[optB88-vdW] triclinic Nb2O5 (niobia) [P-1], Co_{Nb} defect, substituted fraction x = 1/8 (remark: doubtful): calculated largest spacing between adjacent energy levels near the Fermi level = 0.416 eV [experimental value: undoped Nb2O5 (phase not stated): band gap 3.4 eV (approximate)]
[DD-RSH-CAM] monoclinic PdSO4 (palladium(II) sulfate) [C2/c], H_{O} defect (site 2 of 2), substituted fraction x = 1/32 (remark: doubtful): calculated largest spacing between adjacent energy levels near the Fermi level = 4.291 eV
[DD-r²SCANH] cubic K4Ta3NbO12 [Im-3m]: calculated largest spacing between adjacent energy levels near the Fermi level = 3.950 eV, calculated highest occupied to lowest unoccupied eigenvalue gap = 3.950 eV
[HSE06 hybrid DFT] InGa3PAs3 [P3m1]: calculated largest spacing between adjacent energy levels near the Fermi level = 0.834 eV, calculated highest occupied to lowest unoccupied eigenvalue gap = 0.834 eV
[ωB97X] tetragonal Ag2ZnSnS4 (AZTS) [I-4], Ge_{Sn} defect, substituted fraction x = 1/4: calculated largest spacing between adjacent energy levels near the Fermi level = 6.296 eV, calculated highest occupied to lowest unoccupied eigenvalue gap = 6.296 eV
[GGA-PBEsol] K2NiF4-type C2S, Ga_{Si} defect, substituted fraction x = 1/5: calculated largest spacing between adjacent energy levels near the Fermi level = 4.377 eV, calculated highest occupied to lowest unoccupied eigenvalue gap = 0.000 eV
[r2SCAN meta-GGA] Mg3Al2GeO8 [Cm], neutral O vacancy (site 3 of 8), 28-atom cell: calculated largest spacing between adjacent energy levels near the Fermi level = 3.444 eV, calculated highest occupied to lowest unoccupied eigenvalue gap = 3.444 eV
[HSE06 hybrid DFT] ScInN2 [P3m1]: calculated largest spacing between adjacent energy levels near the Fermi level = 1.791 eV, calculated highest occupied to lowest unoccupied eigenvalue gap = 1.791 eV
[HSE06+D3(BJ)] SnS2 [R-3m], Be substituting for Sn (site 2 of 2), 1 in 12: calculated largest spacing between adjacent energy levels near the Fermi level = 1.905 eV, calculated highest occupied to lowest unoccupied eigenvalue gap = 1.905 eV [experimental value: SnS2 (P-3m1): band gap 2.28 eV (single crystal, p-type, halogen-free vapor transport, 5% excess sulfur)]
[r²SCAN+rVV10] hexagonal perovskite barium nickel trioxide, Mn_{Ni} defect, substituted fraction x = 1/12: calculated largest spacing between adjacent energy levels near the Fermi level = 1.628 eV, calculated highest occupied to lowest unoccupied eigenvalue gap = 1.628 eV
[HSE06 hybrid DFT] tetragonal CdZn4Te5 [I-4], Vac_{Zn}^0 defect, calculated in a cell of 30 atoms: calculated largest spacing between adjacent energy levels near the Fermi level = 1.971 eV, calculated highest occupied to lowest unoccupied eigenvalue gap = 0.000 eV
[HSE06 hybrid DFT] rhombohedral Al4C3 [R-3m], Br substituting for C (5-fold site), 1 in 27: calculated largest spacing between adjacent energy levels near the Fermi level = 2.222 eV, calculated highest occupied to lowest unoccupied eigenvalue gap = 0.000 eV [experimental value: undoped Al4C3 (R-3m): band gap 3.0 eV (approximate value)]
[HSE06 hybrid DFT] monoclinic Be2HgZn3Te6 [Cm], Vac_{Zn}^0 defect (site 3 of 3), calculated in a cell of 36 atoms (remark: doubtful: the run may have ended in a false, metastable or unconverged electronic or spin state): calculated largest spacing between adjacent energy levels near the Fermi level = 1.752 eV, calculated highest occupied to lowest unoccupied eigenvalue gap = 0.000 eV
[HSE06 hybrid DFT] monoclinic Be2Ge2PAs3 [C2], Sn_{Ge} defect, substituted fraction x = 1/8: calculated largest spacing between adjacent energy levels near the Fermi level = 1.378 eV, calculated highest occupied to lowest unoccupied eigenvalue gap = 1.378 eV
[rVV10] monoclinic Li11PbNb4O16 [P2]: calculated largest spacing between adjacent energy levels near the Fermi level = 1.117 eV, calculated highest occupied to lowest unoccupied eigenvalue gap = 0.457 eV
[PBE0] monoclinic In2B3N5 [Cm], Vac_{N}^0 defect (site 5 of 5), calculated in a cell of 30 atoms: calculated largest spacing between adjacent energy levels near the Fermi level = 1.399 eV, calculated highest occupied to lowest unoccupied eigenvalue gap = 1.399 eV, total spin moment per cell = 0.998 Bohr magnetons, max. atomic spin moment ms = 0.308 Bohr magnetons
[HSE06 hybrid DFT] chalcopyrite CdGeAs2 [I-42d]: calculated largest spacing between adjacent energy levels near the Fermi level = 0.445 eV, calculated highest occupied to lowest unoccupied eigenvalue gap = 0.445 eV [experimental value: band gap 0.53 eV]
[r2SCAN meta-GGA] monoclinic Ga4AlP3Sb2 [Cm], Ge_{Ga} defect (site 2 of 4), substituted fraction x = 1/12: calculated largest spacing between adjacent energy levels near the Fermi level = 0.633 eV, calculated highest occupied to lowest unoccupied eigenvalue gap = 0.000 eV
[HSE06 hybrid DFT] hexagonal SrAs [P-6m2], He_{i}^0 defect, calculated in a cell of 32 atoms: calculated largest spacing between adjacent energy levels near the Fermi level = 0.623 eV, calculated highest occupied to lowest unoccupied eigenvalue gap = 0.623 eV
[HSE06 hybrid DFT] MgCd3Zn2O6 [Pm], In substituting for Mg, 1 in 4: calculated largest spacing between adjacent energy levels near the Fermi level = 1.372 eV, calculated highest occupied to lowest unoccupied eigenvalue gap = 0.000 eV
[rVV10] trigonal GaAlTeSe [P3m1]: calculated largest spacing between adjacent energy levels near the Fermi level = 0.308 eV, calculated highest occupied to lowest unoccupied eigenvalue gap = 0.308 eV
[HSE06 hybrid DFT] tetragonal Ge3N4 (germanium(IV) nitride) [I41/amd], Au_{Ge} defect (6-fold site), substituted fraction x = 1/12: calculated largest spacing between adjacent energy levels near the Fermi level = 1.710 eV, calculated highest occupied to lowest unoccupied eigenvalue gap = 0.000 eV
[HSE06 hybrid DFT] triclinic InNH5OF4 [P-1], Vac_{H}^0 defect (site 3 of 5), calculated in a cell of 24 atoms (remark: doubtful): calculated largest spacing between adjacent energy levels near the Fermi level = 3.964 eV
[HISS] MgSiO3 post-perovskite [Cmcm], Se substituting for Mg, 16.7% Se: calculated largest spacing between adjacent energy levels near the Fermi level = 4.511 eV, calculated highest occupied to lowest unoccupied eigenvalue gap = 4.511 eV [experimental value: undoped MgSiO3 (enstatite, Pbca): band gap 8.8 eV (300 K, normal-incidence specular reflectance)]
[DSH] monoclinic RbGaCr2O8 [C2/m], Nb_{Cr} defect, substituted fraction x = 1/6 (remark: doubtful): calculated largest spacing between adjacent energy levels near the Fermi level = 4.795 eV
[HSE06 hybrid DFT] kesterite CZGS [I-4], Se_{Cu} defect (site 2 of 2), substituted fraction x = 1/8 (remark: doubtful: a hybrid seldom loses a moment, so this one has probably kept a false state from its start): calculated largest spacing between adjacent energy levels near the Fermi level = 1.370 eV, calculated highest occupied to lowest unoccupied eigenvalue gap = 0.000 eV, total spin moment per cell = 0.000 Bohr magnetons, max. atomic spin moment ms = 0.000 Bohr magnetons [experimental value: undoped Cu2ZnGeS4 (I-4): band gap 2.25 eV (single crystal, spectroscopic ellipsometry at room temperature)]
[HISS] orthorhombic Al4ZrTiO10 [Amm2]: calculated largest spacing between adjacent energy levels near the Fermi level = 5.817 eV, calculated highest occupied to lowest unoccupied eigenvalue gap = 5.817 eV
[HSE06 hybrid DFT] monoclinic Rb2OsO2F4 [C2/m]: calculated largest spacing between adjacent energy levels near the Fermi level = 3.252 eV, calculated highest occupied to lowest unoccupied eigenvalue gap = 3.252 eV
[DD-r²SCANH] rhombohedral Cu2SnCl6 [R3] (remark: doubtful): calculated largest spacing between adjacent energy levels near the Fermi level = 2.837 eV
[vdW-DF-cx] YSc3In4N8 [R3m], O substituting for N (site 2 of 8), 4.17% O: calculated largest spacing between adjacent energy levels near the Fermi level = 0.509 eV, calculated highest occupied to lowest unoccupied eigenvalue gap = 0.000 eV
[HSE06 hybrid DFT] monoclinic WAlO4 [C2/m], Na_{Al} defect, substituted fraction x = 1/6: calculated largest spacing between adjacent energy levels near the Fermi level = 2.690 eV, calculated highest occupied to lowest unoccupied eigenvalue gap = 2.690 eV
[HSE06 hybrid DFT] monoclinic Cd2HgS3 [Cm]: calculated largest spacing between adjacent energy levels near the Fermi level = 1.544 eV, calculated highest occupied to lowest unoccupied eigenvalue gap = 1.544 eV